Simulation summary

r2SCAN+rVV10 gives Na$_{2}$BiSbSe$_{4}$ in #10 a theoretical density of 5.56 g/cc, a formation energy with respect to competing phases of 13 meV atom⁻¹ and a crystal binding energy relative to isolated atoms of 3.09 eV per atom.
DFT-HSE06 predicts that CaZnSi2P4 in Pc has a computed bandgap of 2.0 eV.
DFT-HSE06 gives SrSeS in #46 a computed bandgap of 1.9 eV.
DFT-r2SCAN predicts that La$_{4}$CuHg$_{3}$ in #123 has an enthalpy of formation of -0.5 eV per atom.
DFT-r2SCAN predicts that KLiMgSn in F-43m has a net magnetic moment μ of 0.0 μ_B/atom.
DFT-r2SCAN predicts that PaSe$_{2}$Cl in #11 has a net magnetic moment μ of 0.0 μ_B/atom.
DFT-r2SCAN predicts that Cs2PbCu4S4 in C2/m has a r2SCAN electronic dielectric constant of 7.27.
DFT-PBE predicts that Rb4SnO4 in P-1 has an average volume per atom of 24 Å³/atom. As measured, Rb4SnO4 (P-1) has a volume of 22.45 Å³/atom (293 K, diffraction).